First-principles data

With DFT (r2SCAN), we obtain for BAsO<sub>3</sub> [P2<sub>1</sub>] a volume per atom of 14.8 Å³ per atom.
In experiments on Pb2BO3F (P63/m), the volume is 15.75 Å³/atom (296 K, diffraction). Calculations on Pb<sub>2</sub>BO<sub>3</sub>F [Cm] with DFT (r2SCAN) yield a volume per atom of 17.1 Å³ per atom.
Calculations on Li6Mg2Si3 [Immm] with DFT (r2SCAN) yield a net magnetization of 0.00 μB per atom.
With r2SCAN+rVV10, we obtain for MgRbSF [I-4m2] a mass per unit volume of 3.49 g/cm3, an E<sub>hull</sub> (compound itself excluded from the hull) of 190 meV/atom and an E<sub>coh</sub> of 3.88 eV per atom.